r2SCAN0 predicts that orthorhombic GeS2 has a computed direct band gap of 4.67 eV. BLYP predicts that AuBe5-type ZrNi5 has a magnetic moment of 0.1 μB per atom. DFT-r2SCAN predicts that orthorhombic YCu2 intermetallic (No. 74) has a ΔH_f of -0.3 eV atom⁻¹. r2SCAN+D3 predicts that orthorhombic LuNi intermetallic (No. 62) has a V/N of 18 Å^3/atom. In experiments on ZnSb (Pbca), a = 6.218, b = 7.741, c = 8.115 Å (diffraction, on the paper's own axes). r2SCAN+D3 predicts that orthorhombic ZnSb (No. 61) has an a-axis lattice constant of 6.172 Å, a b-axis length of 7.676 Å and a lattice constant c of 8.075 Å. r2SCAN0 predicts that monoclinic CsLaP4O12 (No. 4) has a computed band-gap energy of 8.3 eV. Experiment gives RuSe2 (Pa-3) a band gap of 0.9 eV. revPBE gives cubic RuSe2 (ruthenium selenide) (No. 205) a computed band-gap energy of 0.3 eV. Measurements on Cu2ZnSnS4 (I-4) find a = 5.424, c = 10.861 Å (kesterite). BEEF-vdW gives kesterite Cu2ZnSnS4 an a-axis lattice constant of 5.512 Å and a lattice constant c of 11.007 Å. In the lab, Be (P63/mmc) shows a volume of 8.11 Å³/atom (diffraction). HSE06+D3 gives Be (P63/mmc) a V/N of 7 Å^3/atom. As measured, PtAs2 (Pa-3) has a = 6 Å (sperrylite, X-ray diffraction). r2SCAN+rVV10 gives sperrylite (PtAs2) an a-axis lattice constant of 5.990 Å. Experiment gives CsDyZnTe3 (Cmcm) a band gap of 2.12 eV (orthorhombic, approximate). CAM-B3LYP predicts that CsDyZnTe3 (Cmcm) (on the r2SCAN+rVV10 structure) (remark: 4f levels left out) has a computed direct band gap of 4.61 eV. DFT-PBE predicts that monoclinic CsH2PO4 (No. 11) has a computed direct band gap of 5.19 eV. In experiments on Fe3C (Pnma), the formation enthalpy is 21 kJ/mol (cementite). vdW-DF-cx predicts that cementite (Fe3C) has a ΔH_f of 0.0 eV atom⁻¹. Experimentally, GaS (P63/mmc) has a C11 of 157 GPa (β, single crystal, Brillouin scattering), a C12 of 33.4 GPa (Brillouin scattering by Polian et al.) and a C13 of 15 GPa (295 K, ultrasound). HSE06+D3 predicts that hexagonal GaS has an orientation-averaged shear modulus G of 25.4 GPa, an effective isotropic Young modulus Y of 63.3 GPa, a polycrystalline Poisson's ratio ν of 0.244, an elastic stiffness coefficient c11 of 126 GPa, an elastic stiffness coefficient c12 of 32.9 GPa and an elastic stiffness coefficient c13 of 12.2 GPa. Experiment gives Bi2CdS4 (C2/m) a = 13.12, b = 3.986, c = 14.623 Å (single crystal, 296.2 K, single-crystal X-ray diffraction, on the paper's own axes). optB86b-vdW gives monoclinic Bi2CdS4 (bismuth cadmium sulfide) (No. 12) an a-axis lattice constant of 13.119 Å, a b-axis length of 3.996 Å, a lattice constant c of 14.598 Å and an angle β between lattice vectors a and c of 116.51 °. Experiment gives Y2O3 (Ia-3) a volume of 14.87 Å³/atom (diffraction). revTPSS gives cubic Y2O3 a V/N of 15 Å^3/atom. In experiments on DyNiSb (F-43m), the band gap is 0.13 eV (quoted experiment). DFT-HSE06 predicts that cubic DyNiSb (dysprosium nickel antimonide) (No. 216) (on the r2SCAN structure) (remark: 4f levels left out) has a computed band-gap energy of 0.5 eV. revTPSS gives hexagonal CrH (P63/mmc) a V/N of 7 Å^3/atom. As measured, Eu2ZnGe2OS6 (P-421m) has a band gap of 2.35 eV (powder, diffuse reflectance). CAM-B3LYP predicts that Eu2ZnGe2OS6 (P-421m) (on the r2SCAN structure) has a computed band-gap energy of 4.9 eV. PBE+D3 gives orthorhombic MgFe2O4 (magnesium iron oxide) (No. 74) (remark: D3 may have made this false) an a-axis lattice constant of 5.871 Å, a b-axis length of 5.962 Å and a lattice constant c of 8.283 Å. In experiments on Zn3As2 (I41/acd), the band gap is 1.0 eV. B3LYP predicts that tetragonal Zn3As2 (zinc arsenide) (No. 137) has a computed direct band gap of 0.92 eV. Experiment gives NaInO2 (R-3m) a band gap of 3.9 eV (rhombohedral delafossite, powder, diffuse reflectance spectroscopy). r2SCAN with independent particles and HSE06's gap, where absorption reaches 1 per μm predicts that rhombohedral NaInO2 (sodium indium oxide) (No. 166) (on the r2SCAN structure) (remark: by direct transitions alone, 0.45 eV above the indirect gap) has a computed optical energy gap of 4.05 eV. Measurements on CaTe (Fm-3m) find a = 6.34 Å (rock-salt, 298 K). AM05 gives rock-salt CaTe (Fm-3m) an a-axis lattice constant of 6.325 Å. BEEF-vdW gives 1T-CrTe2 (No. 164) a V/N of 27 Å^3/atom.